[DFT (LDA)] Hf2TaC3 (hafnium tantalum carbide) (space group P-3m1): V/N = 12 Å3/atom
[PBE+D3(BJ)] Cs5RbBr6 (cesium rubidium bromide) (space group P-3m1): E_form = -2.1 eV per atom
[LDA (VWN)] NiPd intermetallic (space group R-3m), cell parameters taken from NiFe: density of states within about 0.2 eV of the Fermi energy = 1.505 states/eV per atom, mean carrier speed at the Fermi energy = 3.334 10⁵ m/s, degree of spin polarisation around E_F = -57.89 %, highest spin magnetic moment among all atomic sites = 0.675 μ_B
[DFT (LDA)] Heusler NbRu2Al: V/N = 14 Å3/atom; vs experiment: volume = 14.43 Å³/atom (diffraction)
[r2SCAN+D3(BJ)] InS (indium sulfide) (space group C2/m): energy relative to the P-6m2 phase = 1.06 meV/atom
[Stillinger-Weber (force field)] CdZnSSe (space group P3m1), +2.4% biaxial strain parallel to (0001): min. optical phonon freq. at Γ (imag. as negative) = 88.46 cm-1
[DFT-PBEsol] Sc2F3Cl3 (space group P-6m2): mass per unit volume = 3.446 g/cm^3
[PET-OMAD-S (machine-learned potential)] Al8P3As5 (space group R3m), -1% biaxial strain in the (0001) plane: V/N = 22 Å3/atom
[DFT-PBE] Fe3Ni (space group Pm-3m), on the lattice of Fe3Pd: ⟨d_NN⟩ = 2.636 angstrom, mean distance d_avg of the 12 nearest atoms from the Ni site = 2.636 angstrom
[PET-OMat-S (machine-learned potential)] Pd2PSb2Cl (space group P21): min. optical phonon freq. at Γ (imag. as negative) = 38.62 cm-1
[RPBE] Ge2ZrTiO6 (space group P4mm): calculated band gap E_g = 1.6 eV
[DFT-PBEsol] Y2Pd2BiSb (yttrium palladium bismuth antimonide) (space group R3m): E_form = -1.1 eV per atom
[DFT-PBEsol] HfSiC2 (space group P3m1): orientationally averaged effective hole mass (harmonic average) = 0.772 m₀
[PET-OMat-S (machine-learned potential)] ordered Ga0.5Al0.5Sb (space group R3m): bulk modulus B = 48 GPa
[DFT-PBEsol] HfCoB (hafnium cobalt boride) (space group P-62m): E_form = -0.7 eV per atom
[DFT (r2SCAN)] FeNiB2 (iron nickel boride) (space group Amm2), shear strain of +1.5% between the [001] and [010] directions: density of states within about 0.2 eV of the Fermi energy = 0.264 states/eV per atom, mean carrier speed at the Fermi energy = 4.656 10⁵ m/s, degree of spin polarisation around E_F = 17.92 %, highest spin magnetic moment among all atomic sites = 1.525 μ_B
[DFT-PBEsol] K2TaVO6 (potassium tantalum vanadium oxide) (space group Amm2), -1.5% biaxial strain parallel to (001): cell length a = 7.479 angstrom, lattice parameter b = 5.569 angstrom, c-axis lattice parameter = 5.789 angstrom, mass per unit volume = 5.593 g/cm^3, ⟨d_NN⟩ = 1.984 angstrom, shortest bond length from K to its first coordination sphere = 2.683 angstrom
[DFT-PBEsol] PbSrTi2O6 (space group Fm-3m), -1% uniaxial strain along [001]: V/N = 12 Å3/atom
[RPBE+D3] ordered AlSb0.5P0.5 (space group P-4m2), cell parameters taken from Al2SbAs: calculated band gap E_g = 0.7 eV
[DFT (r2SCAN)] ordered Cd0.25Zn0.75Te (space group P3m1), (0001) biaxial strain, ε_∥ = +2.4%, ε_⊥ = 0: orientationally averaged effective hole mass (harmonic average) = 0.292 m₀
[PET-OMat-S (machine-learned potential)] SnHgS2 (space group P-4m2) (remark: without LO-TO splitting): highest phonon wavenumber at q = 0 (without LO–TO splitting) = 208 cm-1
[DFT (r2SCAN)] PtNiSi2 (platinum nickel silicide) (space group Pm), shear strain of +1.5% between the [100] and [010] directions: ⟨d_NN⟩ = 2.325 angstrom, shortest bond length from Ni to its first coordination sphere = 2.279 angstrom, longest Ni–X distance (X = first-shell neighbor) = 2.850 angstrom
[PBE+D3(BJ)] Hf2SSe2Te (space group P3m1), P3m1 atomic arrangement with 30% mixed pairs: V/N = 25 Å3/atom
[PET-OMAD-S (machine-learned potential)] Sc3YAl2N6 (space group Cm): min. optical phonon freq. at Γ (imag. as negative) = 122.7 cm-1
[DFT (r2SCAN)] CuTe, sheet, +1.5% biaxial strain in its plane: density of states within about 0.2 eV of the Fermi energy = 0.325 states/eV per atom
[DFT-PBE] RuFe3Si4 (ruthenium iron silicide) (space group R3), -0.5% biaxial strain parallel to (0001): strain energy E_s = 0.852 meV/atom, mean in-plane stress σ_∥ (positive = tensile) = -2.234 GPa
[DFT (LDA)] ordered W0.75Mo0.25S2 (space group P-6m2) (remark: doubtful: it includes the strain energy of another functional's geometry): E_form = -1.1 eV per atom
[DFT-PBEsol] HfSn3O8 (space group Cmmm): mass per unit volume = 7.462 g/cm^3, ⟨d_NN⟩ = 2.069 angstrom, cell length a = 6.760 angstrom, lattice parameter b = 6.784 angstrom, c-axis lattice parameter = 6.430 angstrom, mean distance d_avg of the 6 nearest atoms from the Sn site = 2.074 angstrom
[PBE+rVV10L] Sb4N3F3 (space group C2/m) (remark: doubtful: the gap is so narrow that the bands may be inverted): orientationally averaged effective hole mass (harmonic average) = 0.320 m₀
[DFT-PBEsol] NbAl2 (space group I4/mmm): min. optical phonon freq. at Γ (imag. as negative) = 227.9 cm-1
[GFN1-xTB (tight binding)] ordered Ga0.75Al0.25N (space group R-3m), +0.75% biaxial strain parallel to (0001): strain energy E_s = 0.855 meV/atom, mean in-plane stress σ_∥ (positive = tensile) = 1.653 GPa
[DFT-PBE] VWO5 (vanadium tungsten oxide) (space group I4mm): V/N = 17 Å3/atom